Simulation summary

Compound  Space group  System  Theory  Basal-plane resistivity due to electron-phonon scattering at room temperature [uOhm cm]  ρ_c (phonon-limited, 300 K) [uOhm cm]  Electron-phonon coupling strength λ  300 K electron mean free path [nm]  experiment
LaScAuSi2  I-4m2  -  r2SCAN  100.6  51.04  0.502  3.628  -
delafossite CoPdO₂  No. 166  at 10 GPa  PBEsol  2.255  601.2  0.047  62.49  CoPdO2 (delafossite, R-3m) at ambient pressure: resistivity = 2100 μΩ cm (along c, 298 K); CoPdO2 (delafossite 3R, R-3m): resistivity = 3.1 μΩ cm (in the basal plane, 295 K, four-wire transport on focused-ion-beam-patterned crystal)
palladium indium phosphide (Pd₅InP)  No. 123  -  r2SCAN  15.22  9.553  0.128  26.04  -
TiAs  P63/mmc  -  PBEsol  30.37  36.30  0.166  8.127  -
ordered BaZn₀.₅Cd₀.₅  No. 123  same cell size and shape as Ba₂ZnIn  PBEsol  25.70  25.42  0.487  5.909  -
Pt5AgSi  P4/mmm  -  PBEsol  11.89  14.92  0.398  7.863  -
intermetallic CaAgGa₃  No. 119  same cell size and shape as CaMgGa₃  r2SCAN  16.18  18.62  0.433  9.171  -
magnesium titanium zirconium carbide (MgTiZr₂C)  No. 123  -  r2SCAN  37.62  36.05  0.351  4.406  -